Calculated properties

a BaMo3Te3(0001) slab (space group #176) (11.4 Å film) was studied in r²SCAN, where its density of states within about 0.2 eV of the Fermi level equals 0.485 states/eV per atom.
Within r²SCAN, an Al5Ni(110) slab (space group #123) (5.9 Å film) (remark: doubtful) is found to have a density of states within about 0.2 eV of the Fermi level of 0.440 states/eV per atom.
Within r²SCAN+rVV10, an AuFeLa3(010) slab (space group #12) (3.8 Å film) is found to have a density of states within about 0.2 eV of the Fermi level of 0.780 states/eV per atom, a spin polarisation near the Fermi level of 0.62 % and a largest spin moment on one atom of 0.133 μB.
Within PBEsol, a (001) thin film of Ag8GaZn2 (about 12 Å thick (on the ordered crystal's own axes), with Li for the outermost Ag) is found to have a density of states within about 0.2 eV of the Fermi level of 0.344 states/eV per atom.
The (010) surface of HfNiGe (space group Pnma) (3.8 Å film) was studied in LDA, where its density of states within about 0.2 eV of the Fermi level equals 0.634 states/eV per atom.
GaHf2Zn2 (space group #65) was studied in HSE12+SOC, where its density of states within about 0.2 eV of the Fermi level equals 0.293 states/eV per atom.
a NiRh(100) slab (space group #141) (7.2 Å film) was studied in PBEsol, where its density of states within about 0.2 eV of the Fermi level equals 1.913 states/eV per atom.
a HfNTi2(100) slab (space group #65) (11.4 Å film) was studied in r²SCAN+SOC, where its density of states within about 0.2 eV of the Fermi level equals 0.667 states/eV per atom.
Within LDA, a sheet of TaWMoSe6 (space group Cm) (2 layers) is found to have a density of states within about 0.2 eV of the Fermi level of 0.447 states/eV per atom.
Within HSE06, the (110) surface of Ti2TaBi (space group P4/mmm) (4.9 Å film) is found to have a density of states within about 0.2 eV of the Fermi level of 0.791 states/eV per atom.
The (100) surface of Sr2Pd (space group I4/mcm) (3.7 Å film) was studied in HSE06, where its density of states within about 0.2 eV of the Fermi level equals 0.538 states/eV per atom.
Within PBEsol, a (001) thin film of Ca4NSn2 (about 7 Å thick (on the ordered crystal's own axes)) is found to have a density of states within about 0.2 eV of the Fermi level of 0.597 states/eV per atom.
an Al4Fe3(100) slab (space group #139) (5.9 Å film) was studied in HSE06 (remark: doubtful: the cells may be in different spin or electronic states, so their differences needn't come from the stated change), where its density of states within about 0.2 eV of the Fermi level equals 0.280 states/eV per atom, its spin polarisation near the Fermi level equals -33.94 % and its largest spin moment on one atom equals 3.005 μB.
U2AsN2 (space group P-3m1) was studied in PBEsol, where its density of states within about 0.2 eV of the Fermi level equals 1.698 states/eV per atom, its spin polarisation near the Fermi level equals 62.19 % and its largest spin moment on one atom equals 1.038 μB. When it is measured, the ordered moment is 1.6 μB (for U, 4 K, neutron diffraction).
Within PBEsol, the (11-20) surface of CaPtAl2 (space group R3m) (8.6 Å film) is found to have a density of states within about 0.2 eV of the Fermi level of 0.475 states/eV per atom.
a B19′ NiTi(001) slab (18.6 Å film) was studied in PBEsol, where its density of states within about 0.2 eV of the Fermi level equals 0.782 states/eV per atom.
a Ge3Ru4Ti(100) slab (space group #139) (4.2 Å film) was studied in HSE06, where its density of states within about 0.2 eV of the Fermi level equals 0.372 states/eV per atom.
ZrNbMn2 (space group P4/mmm) was studied in PBEsol, where its density of states within about 0.2 eV of the Fermi level equals 0.803 states/eV per atom, its mean Fermi velocity equals 3.790 10⁵ m/s, its spin polarisation near the Fermi level equals -22.05 % and its largest spin moment on one atom equals 0.316 μB.
a Pt4RuW5(110) slab (space group #123) (7.7 Å film) was studied in HSE06, where its density of states within about 0.2 eV of the Fermi level equals 0.549 states/eV per atom.
The (10-10) surface of Y3CuAl3Si2 (space group P-62m) (5.9 Å film) was studied in PBEsol, where its density of states within about 0.2 eV of the Fermi level equals 0.320 states/eV per atom.
a TaZn3(10-11) slab (space group #194) (9.4 Å film) was studied in r²SCAN+SOC, where its density of states within about 0.2 eV of the Fermi level equals 0.569 states/eV per atom.
a Ti3W4(0001) slab (space group #166) (12.7 Å film) was studied in HSE12s, where its density of states within about 0.2 eV of the Fermi level equals 0.484 states/eV per atom.
A (110) thin film of AuIn2Pd (about 12 Å thick) was studied in HSE06 (remark: doubtful), where its density of states within about 0.2 eV of the Fermi level equals 0.251 states/eV per atom.
a BPt2Rh4Sc2(101) slab (space group #139) (9.2 Å film) was studied in HSE06, where its density of states within about 0.2 eV of the Fermi level equals 0.621 states/eV per atom.